Calculated properties

| compound | space group | lab value | functional | volume [Å³/atom] |
|---|---|---|---|---|
| tantalum(V) oxide | C2, monoclinic | Ta2O5 (Pmmm): volume = 12.73 Å³/atom (diffraction) | r2SCAN+rVV10 | 10.9 |
| MgMnGe | P4/nmm, tetragonal | volume = 17.14 Å³/atom (diffraction) | r²SCAN | 17.5 |